First-principles data

[vdW-DF-C09] Sr2Os4GeP3 in Amm2, on the lattice of Sr2Fe4GeP3: density of states within about 0.2 eV of the Fermi level = 0.431 states/eV per atom
[r2SCAN-L] CoGeIrMn in F-43m: density of states within about 0.2 eV of the Fermi level = 0.262 states/eV per atom, mean Fermi velocity = 5.977 10⁵ m/s, spin polarisation near the Fermi level = 93.45 %, largest spin moment on one atom = 3.420 μB
[PBEsol] Hg2ZnSeTe2 in P3m1, at 4 GPa (remark: doubtful): extinction coefficient at 589 nm = 1.305
[HSE06] BeCd2SSe2 in Cm: density = 5.038 g/cm³, mean distance to the nearest neighbour = 2.303 Å, lattice constant a = 13.30 Å, lattice constant b = 3.995 Å, lattice constant c = 5.817 Å, β of the conventional cell = 115.3 °
[r²SCAN] Cs5CuO2Te in P4/mmm: bulk modulus = 20 GPa
[EAM (force field)] Cu7Pb in I4/mmm, on the lattice of Fe7Pb: Poisson's ratio (Hill average) = 0.450, longitudinal speed of sound in a polycrystal = 3.974 km/s, transverse speed of sound in a polycrystal = 1.197 km/s, elastic Debye temperature = 169.4 K
[LDA] hexagonal Ni2In in P63/mmc (remark: doubtful: it includes the strain energy of another functional's geometry): formation energy = -0.01 eV per atom
[PET-MAD-S 1.6+D3(BJ) (machine-learned potential)] CdCu2GeS2Te2 in Fmm2: volume = 23.5 Å³ per atom
[PBEsol] ordered Ga0.6Al0.4P0.4Sb0.6 in I-4m2, on the lattice of Ga3Al2As2Sb3: elastic constant C44 = 41.44 GPa, Poisson's ratio (Hill average) = 0.224, longitudinal speed of sound in a polycrystal = 4.688 km/s, transverse speed of sound in a polycrystal = 2.796 km/s, elastic Debye temperature = 309.6 K
[r²SCAN] Mn6ZnSnN2 in P4/mmm, +2% uniaxial strain along [100]: volume = 13.2 Å³ per atom
[TASK] B19 AuTi in Pmma, +0.75% uniaxial strain along [010]: density of states within about 0.2 eV of the Fermi level = 0.674 states/eV per atom, mean Fermi velocity = 4.434 10⁵ m/s, spin polarisation near the Fermi level = 1.91 %, largest spin moment on one atom = 1.177 μB [experimental value: unstrained AuTi (orthorhombic Pmma): ordered moment = 0.15 μB (for Ti, neutron diffraction)]
[r2SCAN-L] AlSb in P63/mmc: formation energy = 0.02 eV per atom [experimental value: AlSb (cubic, F-43m): formation enthalpy = -0.26 eV/atom (298 K)]
[GAM] K2NiO4Pb in P2/m, spins alternating (001) planes: computed band gap = 0.75 eV
[PBEsol] MoAl4 in I4/m: lowest optical phonon at the zone centre (negative if imaginary) = 200.1 cm⁻¹
[PBEsol+SOC] CuFe2Ru9 in P4/mmm: density of states within about 0.4 eV of the Fermi level = 1.165 states/eV per atom, largest spin moment on one atom = 0.965 μB, largest orbital moment on one atom, in size = 0.036 μB
[DD-PBE0] Ba3Ca2Nb4O15 in P3m1, on the lattice of Ba3Sr2Nb4O15: computed smallest direct gap = 4.420 eV